According to DFT (LDA), ordered Mg₀.₂₅Cd₀.₂₅Zn₀.₅Te (Pm) has a calculated largest eigenvalue gap in the neighborhood of the Fermi level of 0.820 eV and a calculated gap between the highest occupied and lowest unoccupied levels of 0.820 eV.
At the r2SCAN-L level, Ba2V3O9 (P21) (remark: doubtful) shows a calculated largest eigenvalue gap in the neighborhood of the Fermi level of 1.444 eV.
According to DFT-HSE06, tungsten at the lutetium position in zircon-type LuVO₄ (W doping level: 16.7%) (remark: doubtful) has a calculated largest eigenvalue gap in the neighborhood of the Fermi level of 2.072 eV. In experiments on undoped LuVO4 (I41/amd), the band gap is 3.79 eV (normal-incidence reflectance maximum).
According to DFT-HSE06, Pb substituting for Ge (site 1 of 2) in Ge (P43212) (1 in 48) has a calculated largest eigenvalue gap in the neighborhood of the Fermi level of 0.756 eV and a calculated gap between the highest occupied and lowest unoccupied levels of 0.756 eV.
According to DFT-PBEsol, niobium at the tungsten position (next to 5 S and 1 Te) in a sheet of ordered WS₁.₅Te₀.₅ (sublattice concentration 1/12) has a calculated largest eigenvalue gap in the neighborhood of the Fermi level of 1.517 eV and a calculated gap between the highest occupied and lowest unoccupied levels of 0.000 eV.
According to mBEEF, SnF₃ (Fm-3m) has a calculated largest eigenvalue gap in the neighborhood of the Fermi level of 3.160 eV and a calculated gap between the highest occupied and lowest unoccupied levels of 3.160 eV.
At the r2SCAN+rVV10 level, a neutral iron vacancy in clinopyroxene NaFeGe₂O₆ (40-atom supercell) (remark: not the ground state) shows a calculated largest eigenvalue gap in the neighborhood of the Fermi level of 0.455 eV and a calculated gap between the highest occupied and lowest unoccupied levels of 0.000 eV.
According to SCAN0, neutral antisite potassium on the rubidium sublattice in Rb₂K₂OBr₂ (I4/mmm) (35-atom supercell) has a calculated largest eigenvalue gap in the neighborhood of the Fermi level of 3.003 eV and a calculated gap between the highest occupied and lowest unoccupied levels of 3.003 eV.
According to DFT-HSE06, a neutral bromine vacancy (3-fold site) in Rb₂PoBr₆ (I4/m) (36-atom supercell) (remark: doubtful) has a calculated largest eigenvalue gap in the neighborhood of the Fermi level of 1.463 eV.
According to DFT-HSE06, neutral interstitial manganese in VMn₂Se₃ (Pm) (24-atom supercell) has a calculated largest eigenvalue gap in the neighborhood of the Fermi level of 0.457 eV, a calculated gap between the highest occupied and lowest unoccupied levels of 0.457 eV and a maximum spin magnetic moment on a single atom of 4.402 Bohr magnetons.
At the LDA+U level, α-PbO2-type MnF₂ shows a calculated largest eigenvalue gap in the neighborhood of the Fermi level of 3.343 eV and a calculated gap between the highest occupied and lowest unoccupied levels of 3.343 eV. Experiment gives MnF2 (rutile, P42/mnm) a band gap of 9.0 eV.
At the DFT-HSE06 level, a neutral sulfur vacancy (site 1 of 3) in K₂Sn₂S₅ (C2/c) (36-atom supercell) shows a calculated largest eigenvalue gap in the neighborhood of the Fermi level of 1.326 eV and a calculated gap between the highest occupied and lowest unoccupied levels of 1.326 eV. Measurements on undoped K2Sn2S5 (monoclinic, C2/c) find a band gap of 2.36 eV.
According to DFT-r2SCAN, lithium at the magnesium position (site 3 of 3) in ordered Mg₀.₇₅Zn₀.₂₅O (C2/m) (sublattice concentration 1/12) has a calculated largest eigenvalue gap in the neighborhood of the Fermi level of 3.018 eV and a calculated gap between the highest occupied and lowest unoccupied levels of 0.000 eV.
At the DFT-PBEsol level, Al substituting for Fe (site 1 of 2) in Cs7Fe4F15 (P21/c) (1 in 8) (remark: doubtful) shows a calculated largest eigenvalue gap in the neighborhood of the Fermi level of 0.658 eV.
According to DD-r2SCANH, a neutral Se interstitial in Zn6S5Se (C2) (36-atom cell) has a calculated largest eigenvalue gap in the neighborhood of the Fermi level of 3.074 eV and a calculated gap between the highest occupied and lowest unoccupied levels of 3.074 eV.
At the B3PW91 level, ordered In₀.₁₂₅Al₀.₈₇₅As (Pmm2) shows a calculated largest eigenvalue gap in the neighborhood of the Fermi level of 2.439 eV and a calculated gap between the highest occupied and lowest unoccupied levels of 2.439 eV.